Calculated properties

When TiMoC [P3m1] is calculated with DFT (LDA), the average DOS within approximately ±0.2 eV of the Fermi level is 0.675 states/eV per atom and the average Fermi velocity is 2.031 10⁵ m/s. We ran WC on B1 germanium carbide (-1.5% biaxial strain in the (001) plane) and found that its average DOS within approximately ±0.2 eV of the Fermi level is 0.418 states/eV per atom and its average Fermi velocity is 6.816 10⁵ m/s. We ran DFT-PBE on MoNbN2 [No. 187] and found that its average DOS within approximately ±0.2 eV of the Fermi level is 0.473 states/eV per atom and its average Fermi velocity is 3.825 10⁵ m/s. We ran DFT-PBE on W2MoTaN4 [P3m1] (-3.6% uniaxial strain along [1-100]) and found that its average DOS within approximately ±0.2 eV of the Fermi level is 0.311 states/eV per atom, its energy relative to the unstrained structure is 23.45 meV/atom and its stress along the uniaxial loading direction (positive for tension) is -20.89 GPa. We ran PBE+D3 on LaIn3 [No. 221] (remark: doubtful) and found that its average DOS within approximately ±0.2 eV of the Fermi level is 0.568 states/eV per atom and its average Fermi velocity is 4.660 10⁵ m/s. When TaNbC2 [No. 187] is calculated with DFT-PBEsol, the average DOS within approximately ±0.2 eV of the Fermi level is 0.418 states/eV per atom and the average Fermi velocity is 6.385 10⁵ m/s. We ran WC on Ti4NbN5 [C2/m] (+2% uniaxial strain along [100]) and found that its average DOS within approximately ±0.2 eV of the Fermi level is 0.433 states/eV per atom. We ran optB86b-vdW on Fe4RhCo3 [No. 123] (at 9 GPa) and found that its average DOS within approximately ±0.2 eV of the Fermi level is 0.888 states/eV per atom, its spin polarisation near the Fermi level is -62.92 % and its maximum atom-resolved spin moment is 2.730 μ_B. When IrO2 (iridium(IV) oxide) [No. 136] (-2.25% biaxial strain in the (001) plane) is calculated with DFT-PBEsol, the average DOS within approximately ±0.2 eV of the Fermi level is 0.451 states/eV per atom, the energy relative to the unstrained structure is 17.52 meV/atom and the half-trace of the in-plane stress tensor (compression negative) is -11.90 GPa. We ran DFT-r2SCAN on MnFeNi2 [No. 119] and found that its average DOS within approximately ±0.2 eV of the Fermi level is 0.448 states/eV per atom, its average Fermi velocity is 4.805 10⁵ m/s, its spin polarisation near the Fermi level is -35.11 % and its maximum atom-resolved spin moment is 3.642 μ_B. We ran DFT-PBEsol on Sr2SnRuO6 [No. 87] and found that its average DOS within approximately ±0.2 eV of the Fermi level is 0.494 states/eV per atom, its spin polarisation near the Fermi level is -99.56 % and its maximum atom-resolved spin moment is 1.376 μ_B. When VWN2 [No. 38] (+1.5% uniaxial strain along [001]) is calculated with DFT-PBEsol, the average DOS within approximately ±0.2 eV of the Fermi level is 0.492 states/eV per atom, the energy relative to the unstrained structure is 3.898 meV/atom and the stress along the uniaxial loading direction (positive for tension) is 9.109 GPa. When WV3Si2Ge2 [Pm] (+1.5% shear strain between [010] and [100]) is calculated with rev-vdW-DF2, the average DOS within approximately ±0.2 eV of the Fermi level is 0.640 states/eV per atom. We ran DFT-PBEsol on WMoN2 [Pmc21] and found that its average DOS within approximately ±0.2 eV of the Fermi level is 0.410 states/eV per atom, its Voigt–Reuss–Hill shear modulus is 234.0 GPa, its polycrystalline Young's modulus (Hill) is 582.4 GPa, its ν_VRH is 0.244, its v_L (polycrystal) is 7.319 km/s and its polycrystalline transverse sound velocity is 4.257 km/s. When TiBiAl2O6 [No. 123] is calculated with DFT-PBEsol, the average DOS within approximately ±0.2 eV of the Fermi level is 0.280 states/eV per atom, the spin polarisation near the Fermi level is 99.82 % and the maximum atom-resolved spin moment is 0.984 μ_B. When Hf3Mn [No. 123] is calculated with DFT-r2SCAN, the average DOS within approximately ±0.2 eV of the Fermi level is 1.126 states/eV per atom and the average Fermi velocity is 2.968 10⁵ m/s. When a sheet of Fe2AsI (+1% uniaxial strain in its plane, at right angles to a shortest lattice vector) is calculated with DFT-PBE, the average DOS within approximately ±0.2 eV of the Fermi level is 0.601 states/eV per atom, the spin polarisation near the Fermi level is -10.13 %, the maximum atom-resolved spin moment is 2.514 μ_B, the energy relative to the unstrained structure is 0.309 meV/atom and the uniaxial membrane stress (negative in compression) is 0.340 N/m. When Co2SiGe [No. 26] (+1.6% uniaxial strain along [100]) is calculated with LAK, the average DOS within approximately ±0.2 eV of the Fermi level is 0.636 states/eV per atom. We ran revPBE on Mn2CoNi5 [No. 47] and found that its average DOS within approximately ±0.2 eV of the Fermi level is 1.097 states/eV per atom, its spin polarisation near the Fermi level is 16.00 % and its maximum atom-resolved spin moment is 2.863 μ_B. When WMoP2As2 [No. 8] is calculated with AM05, the average DOS within approximately ±0.2 eV of the Fermi level is 0.184 states/eV per atom. We ran DFT-r2SCAN on ZrTi3N4 [No. 65] (-0.8% biaxial strain in the (001) plane) and found that its average DOS within approximately ±0.2 eV of the Fermi level is 0.401 states/eV per atom, its energy relative to the unstrained structure is 2.457 meV/atom and its half-trace of the in-plane stress tensor (compression negative) is -4.718 GPa. We ran TPSS on Hf4CN3 [Cmmm] and found that its average DOS within approximately ±0.2 eV of the Fermi level is 0.248 states/eV per atom. We ran DFT (LDA) on NaWO3 [No. 221] (remark: doubtful) and found that its average DOS within approximately ±0.2 eV of the Fermi level is 0.195 states/eV per atom. When Sr2TiRuO6 [No. 123] is calculated with DFT-r2SCAN, the average DOS within approximately ±0.2 eV of the Fermi level is 0.134 states/eV per atom, the spin polarisation near the Fermi level is -90.22 % and the maximum atom-resolved spin moment is 1.105 μ_B. When NaLiBi2O6 [No. 65] is calculated with DFT-PBE (remark: doubtful), the average DOS within approximately ±0.2 eV of the Fermi level is 0.097 states/eV per atom. When CoPt [No. 44] is calculated with DFT-PBE, the average DOS within approximately ±0.2 eV of the Fermi level is 1.039 states/eV per atom, the spin polarisation near the Fermi level is -57.81 % and the maximum atom-resolved spin moment is 1.937 μ_B. When CoPt (CuAuI type, P4/mmm) is measured, the ordered moment is 1.6 μB (for Co, atomically ordered). We ran DFT-PBE on Hf2Ti3SiCN3 [No. 44] (at 1.5 GPa) and found that its average DOS within approximately ±0.2 eV of the Fermi level is 0.415 states/eV per atom. We ran DFT-PBE on L12 TiRh3 (on the lattice of TiPd3) and found that its average DOS within approximately ±0.2 eV of the Fermi level is 0.935 states/eV per atom and its average Fermi velocity is 3.969 10⁵ m/s. When LuOs3B2 [No. 191] (-0.8% biaxial strain in the (10-10) plane) is calculated with r2SCAN+SOC, the average DOS within approximately ±0.2 eV of the Fermi level is 0.509 states/eV per atom. When B2 NiMn (+1% biaxial strain in the (001) plane) is calculated with DFT-PBE, the average DOS within approximately ±0.2 eV of the Fermi level is 0.727 states/eV per atom, the average Fermi velocity is 3.680 10⁵ m/s, the spin polarisation near the Fermi level is -56.25 %, the maximum atom-resolved spin moment is 3.556 μ_B, the energy relative to the unstrained structure is 0.753 meV/atom and the half-trace of the in-plane stress tensor (compression negative) is 0.846 GPa. When L10 iron palladium is calculated with DFT-PBE, the average DOS within approximately ±0.2 eV of the Fermi level is 0.690 states/eV per atom, the average Fermi velocity is 4.634 10⁵ m/s, the spin polarisation near the Fermi level is -61.86 %, the Voigt–Reuss–Hill shear modulus is 75.97 GPa, the polycrystalline Young's modulus (Hill) is 198.1 GPa and the elastic stiffness coefficient c11 is 307.7 GPa. We ran DFT (LDA) on NiPt [No. 187] (+2.4% uniaxial strain along [0001]) and found that its average DOS within approximately ±0.2 eV of the Fermi level is 1.767 states/eV per atom, its average Fermi velocity is 2.462 10⁵ m/s, its spin polarisation near the Fermi level is -72.65 %, its maximum atom-resolved spin moment is 0.760 μ_B and its stress along the uniaxial loading direction (positive for tension) is 6.474 GPa. Experiment gives unstrained Ni0.5Pt0.5 (alloy, Fm-3m) an ordered moment of 0.28 μB (for Ni, magnetic diffuse neutron scattering).